* WTiV2O8 [C2/m]: LAK (remark: doubtful: it includes the strain energy of another functional's geometry) energy of formation -2.8 eV/atom
* trigonal zirconium(IV) telluride (ZrTe<sub>2</sub>) [#164]: vdW-DF energy of formation -1.0 eV/atom; vs experiment: formation enthalpy = -294.1 kJ/mol, or -1.016 eV/atom (powder, 298.15 K, fluorine combustion calorimetry)
* B4N3P [P-6m2]: PBE+D3(BJ) energy of formation -0.3 eV/atom
* monoclinic Mn<sub>3</sub>WP<sub>2</sub>As<sub>2</sub> [#6]: DFT (LDA) (remark: doubtful: it includes the strain energy of another functional's geometry) energy of formation -0.4 eV/atom